WMoSe2Te2 [P-6m2], +1% uniaxial strain along [11-20] | rev-vdW-DF2 | volume: 23.0 Å^3/atom
Nb1 Se4 Sn1, 2D sheet, same cell size and shape as NbSnS4 | RPBE | work function φ: 5.12 eV
Ga4 Se1 Te5 [Cm] | rev-vdW-DF2 | ⟨d_NN⟩ (Ga site, 5-fold coordination): 2.808 Å
SnGeCO [P3m1] | PBEsol | volume: 15.2 Å^3/atom
MgZn3O4 [P-4m2], +1.5% uniaxial strain along [110] | PBEsol | mean transverse strain ε_trans: -0.650 %
Cd2 S1 Se1 [P3m1] | PBEsol | density ρ: 5.287 g/cm^3 | mean NN distance: 2.551 Å | lattice parameter a: 4.210 Å | cell length c: 6.874 Å | ⟨d_NN⟩ (Cd site, 4-fold coordination): 2.579 Å
Pt1 S2 Se2 W1 [C2/m] | r²SCAN | density of electronic states g(E) within roughly 0.2 eV on either side of the Fermi level: 0.423 states/eV per atom
Au1 Cu1 O1 [Cmme] | PBEsol | E_form: -0.16 eV atom⁻¹
Ge5 N8 Si1 [Cc], -2.4% equibiaxial strain in (001) | PBEsol | electron band mass: 0.31 m_0
Cl1 F6 K2 Pb1 [Fm-3m], pressurized to 2 GPa | r²SCAN | lattice parameter a: 9.246 Å | density ρ: 3.655 g/cm^3 | mean NN distance: 2.360 Å | d_min(K–first shell): 3.278 Å | maximum first-shell bond length around potassium: 3.278 Å | volume change: -7.337 %
CdHg4Se5 [I-4m2] | PBE | density ρ: 7.114 g/cm^3 | mean NN distance: 2.705 Å | lattice parameter a: 4.429 Å | cell length c: 31.17 Å | ⟨d_NN⟩ (Hg site, 4-fold coordination): 2.712 Å
C1 Ge2 Si3 [Imm2], +1.5% equibiaxial strain in (001) | PBE | calculated band-gap energy: 0.00 eV
Ag1 Co1 Cu1 In1 [F-43m], pressurized to 10 GPa | SevenNet-l3i5 (machine-learned potential) | volume: 14.4 Å^3/atom
B2 In1 N7 Sc4 [Cm], +1% equibiaxial strain in (001) | PBE | electron band mass: 0.75 m_0
Ge4 Si3 Sn1 [Cm] | CHGNet 0.3.0 (machine-learned potential) | volume: 23.8 Å^3/atom
calcium [Im-3m] | r²SCAN | volume: 43.4 Å^3/atom [experiment: Ca (Fm-3m): volume 43.63 Å³/atom (299 K, diffraction)]
Hf1 Mo1 N2 [P-3m1], +1.6% equibiaxial strain in (11-20) | PBEsol | density of electronic states g(E) within roughly 0.2 eV on either side of the Fermi level: 0.279 states/eV per atom | avg. Fermi velocity v_F: 3.553 10⁵ m/s
ScAu2FeO4 [P-3m1] | PBE (remark: not the ground state) | density of electronic states g(E) within roughly 0.2 eV on either side of the Fermi level: 0.412 states/eV per atom | degree of spin polarisation around E_F: -12.04 % | maximum spin magnetic moment on a single atom: 3.965 Bohr magnetons
marcasite chromium diantimonide | PBEsol | lattice parameter a: 6.022 Å | b-axis lattice constant: 6.763 Å | cell length c: 3.149 Å | density ρ: 7.653 g/cm^3 | mean NN distance: 2.653 Å [experiment: a = 6.02 Å (γ oP6, on the paper's own axes), density 7.24 g/cm³ (loellingite)]
S4 Sn1 V1 [P2/m] | LDA (remark: not the ground state) | density of electronic states g(E) within roughly 0.4 eV on either side of the Fermi level: 0.546 states/eV per atom | maximum spin magnetic moment on a single atom: 0.568 Bohr magnetons
Al3 As2 Sb1 [P3m1] | PBE | volume: 25.7 Å^3/atom
yttrium scandate [P63/mmc] | HSE06 | calculated band-gap energy: 4.92 eV [experiment: YScO3 (amorphous): band gap 6.0 eV (film)]
vanadium nitride [P63/mmc], -2% equibiaxial strain in (0001) | r²SCAN | density of electronic states g(E) within roughly 0.2 eV on either side of the Fermi level: 0.386 states/eV per atom | avg. Fermi velocity v_F: 2.939 10⁵ m/s | strain energy: 14.94 meV per atom | average in-plane stress (σ_xx + σ_yy)/2 (tensile > 0): -14.48 GPa
Li2ThN2 [P-3], at 3 GPa | r²SCAN | volume change: -2.419 %
In4PAs3 [P3m1] | PBE | E_form: -0.22 eV atom⁻¹
Al4 Au1 Pd1 [Cccm] | PBEsol | volume: 16.5 Å^3/atom
C2 Ge1 Mn6 Sn1 [P4/mmm] | r²SCAN (remark: doubtful: it includes the strain energy of another functional's geometry) | E_form: 0.05 eV atom⁻¹
Al10 Nb1 Ta1 [P312] | PBE | volume: 16.4 Å^3/atom
AuMnSb [F-43m] | r²SCAN (remark: not the ground state) | magnetic moment per atom: 1.62 μB/atom
Al1 Ga4 In2 Sc1 Se12 [P1] | PBEsol | maximum first-shell bond length around gallium: 2.800 Å
Cd1 Mg2 O4 Zn1 [P4/mmm] | PBE | E_form: -1.83 eV atom⁻¹
Na2LiInP2 [P-4m2] | HSE03 | calculated direct gap E_g,dir: 1.002 eV